First-principles data

lanarkite-type Pb₂MoO₅, F incorporated on the O sublattice (site 3 of 4), sublattice concentration 1/20 / r2SCAN+rVV10 (remark: doubtful: differences from other cells or methods may come from unequal k-meshes, smearings or other settings) / largest spin moment on one atom: 0.413 μB
SrMnZrN₃, (110) film, slab thickness of about 9 Å, indexed in the ordered cell, Sr atoms nearest the surface replaced with Ba / HSE06 / largest spin moment on one atom: 2.482 μB
LaCrS3 [Pnma], (001) surface, 13.0 Å film / PBEsol / largest spin moment on one atom: 2.763 μB
Ga15NiSb16 [I-43m] / LDA (remark: doubtful: the moment doesn't fit the electron count, so bands are partly filled on this k-mesh) / largest spin moment on one atom: 0.710 μB
MnZrS₃(001) [P2₁/m], 14.4 Å thick / r2SCAN / largest spin moment on one atom: 4.433 μB
W₄SiSe₇ [Cm], distant pair / LDA / largest spin moment on one atom: 0.000 μB
In₅GaAlP₇ [R3m], neutral antisite Al on the P sublattice (site 3 of 7), 42-site supercell / AK13 / largest spin moment on one atom: 0.200 μB
Hf₂WTiO₈(100) [Imm2], 10.0 Å thick / HSE06 / largest spin moment on one atom: 0.927 μB
CuMoO4 [C2/c] / r2SCAN / largest spin moment on one atom: 0.645 μB / median energy of the optical transitions: 4.960 eV
GdVO4 [I41/a], (001) surface, 5.6 Å film / PBEsol / largest spin moment on one atom: 6.843 μB
RbCoCl₃ [P6₃/mmc] / HSE06 / largest spin moment on one atom: 2.664 μB; vs expt.: ordered moment = 3.19 μB (for Co, give or take 0.14, the moment's component along c, at 1.5 K, by neutron diffraction, on a powder)
MnFe₂Ni [P3m1] / r2SCAN / largest spin moment on one atom: 3.616 μB
Ba₂VO₄ [Fmmm] / v2-sregTM (remark: doubtful: the result may owe much to the strain of another method's geometry) / largest spin moment on one atom: 0.926 μB
KFeMo₂O₈(10-10) [P-3m1], 14.8 Å thick / vdW-DF2 / largest spin moment on one atom: 1.295 μB
Cu₂FeSiSe₄ [Fmm2] / HSE06 (remark: not the ground state) / largest spin moment on one atom: 3.518 μB
VSnSSe₃ [Pm], sheet, 2L / rVV10 (remark: doubtful: the cells may differ in a second way, such as a distortion that only some of them made, so their differences needn't come from the stated change) / largest spin moment on one atom: 0.911 μB
NaH3O2 [Pbca], neutral H vacancy (site 3 of 3), 48-atom cell / rVV10 (remark: doubtful: differences from other cells or methods may come from unequal k-meshes, smearings or other settings) / largest spin moment on one atom: 0.244 μB
CrF₅ [Pbcm] / r2SCAN / largest spin moment on one atom: 0.882 μB
Ba2PrSbO6 [R-3], (10-10) surface, 3.5 Å film / PBEsol+SOC / largest spin moment on one atom: 1.357 μB / largest orbital moment on one atom, in size: 0.626 μB
stannite-type Cu₂HgGeS₄, Ni incorporated on the Hg sublattice, sublattice concentration 1/4 / LDA / largest spin moment on one atom: 0.000 μB
Rb₂AgCrCl₆ [Fm-3m] / r2SCAN+rVV10 / largest spin moment on one atom: 2.837 μB
NiZnGeO₄ [Cmcm] / PBEsol (remark: not the ground state) / largest spin moment on one atom: 1.590 μB
FeVO₄ [Pnc2] / N12 (remark: not the ground state) / largest spin moment on one atom: 3.764 μB; vs expt.: FeVO4 (P-1): ordered moment = 4.51 μB (for Fe, the largest of three sites, along the ellipse's major axis, at 2 K, by neutron diffraction)
Ta3Cr5N4 [P4mm] / HSE06 (remark: doubtful) / largest spin moment on one atom: 2.929 μB
BaSrLaFeO₆ [F-43m] / r2SCAN (remark: not the ground state) / largest spin moment on one atom: 2.658 μB
Ca₂MnSbO₆ [C2/m] / PBEsol (remark: not the ground state) / largest spin moment on one atom: 3.270 μB
KH₂NiPO₅(100) [Pmn2₁], 8.3 Å thick / HSE06 / largest spin moment on one atom: 1.762 μB
Ba₅Co₅O₁₄ [P-3m1] / LDA+U / largest spin moment on one atom: 2.960 μB
Ca₆VO₈ [Fm-3m] / HSE06 / largest spin moment on one atom: 1.006 μB
α-Gd₂S₃ / PBEsol+SOC / largest spin moment on one atom: 6.733 μB / largest orbital moment on one atom, in size: 0.032 μB
rhombohedral LaGaO₃, Eu incorporated on the La sublattice, sublattice concentration 1/8 / r2SCAN (remark: doubtful: the run may have ended in a false, metastable or unconverged electronic or spin state) / largest spin moment on one atom: 6.123 μB
Fe₂PdNi(100) [I4/mmm], 7.2 Å thick / HSE06 / largest spin moment on one atom: 3.415 μB